Task: estimate the r2SCAN result for LiSrAl3N4 (P-1).
Answer: lattice thermal conductivity in its best direction at 300 K by the Boltzmann equation in r2SCAN 7.94 W/(m K), free path beyond which half of the heat is carried at 300 K by the Boltzmann equation in r2SCAN 74.7 nm, mean lattice thermal conductivity with one isotope of each element at 300 K by the Boltzmann equation in r2SCAN 6.81 W/(m K) and share of the heat-carrying phonons' scattering that is by four-phonon collisions at 300 K by the Boltzmann equation in r2SCAN 6 %

Q: What does r²SCAN, from the Fermi surface give for Fe2P-type Mn₂P?
A: The mean plasma frequency is 2.53 eV.

Task: estimate the r²SCAN+rVV10 with independent particles and HSE06's gap, at long wavelengths result for AuSbO₄ (Cmmm, orthorhombic).
Answer: long-wave birefringence by independent particles 0.445 and long-wave refractive index by independent particles 2.13

Q: What does r2SCAN give for PaTcBN (P4/nmm)?
A: The formation energy is -0.94 eV per atom.

Task: estimate the r2SCAN result for NaCaScF6 (P312).
Answer: formation energy -3.96 eV per atom

Task: estimate the HSE06 result for KBr₂Cl (P2₁/m, monoclinic).
Answer: computed least direct gap 2.95 eV

Task: estimate the GW (G0W0 from r²SCAN) result for trirutile MgTa₂O₆.
Answer: computed band gap 4.80 eV
When it is measured, the band gap is 4.28 eV (absorption edge in optical transmission).

Q: What does r²SCAN+rVV10 give for BaCo₂P₂ (I4/mmm, tetragonal)?
A: The volume is 17.6 Å³ per atom.

Q: What does r²SCAN+rVV10 give for CsSb₃Te₂ (C2, monoclinic)?
A: The formation energy is -0.35 eV per atom.

Q: What does r2SCAN give for AgBa₂PF₂ (P6₃/mmc, hexagonal)?
A: The computed Kane energy of the transition across the least direct gap is 1.81 eV.

Q: What does HSE06 give for AgAlS₂ (P3m1, trigonal)?
A: The computed band gap is 2.85 eV.
Experimentally, AgAlS2 (I-42d) has a band gap of 3.19 eV (single crystal, 300 K, thermoreflectance).

Q: What does r²SCAN+rVV10 give for CaSnF5 (P-1)?
A: The density is 4.41 g/cm³, the energy above competing phases is 46 meV/atom and the cohesive energy is 4.76 eV/atom.

Task: estimate the PBE result for Pa₂Ga (I4/mcm, tetragonal).
Answer: volume 23.4 Å³ per atom

Q: What does r2SCAN give for AlWO4 (Immm)?
A: The volume is 9.9 Å³ per atom.
When AlWO4 (C2/m) is measured, the volume is 9.78 Å³/atom (diffraction).

Q: What does r2SCAN give for Sr₂CaUO₆ (P2₁/c, monoclinic)?
A: The volume is 15.2 Å³ per atom.

Task: estimate the r²SCAN+rVV10 result for Na2TiO3 (C2/c).
Answer: computed band gap 4.06 eV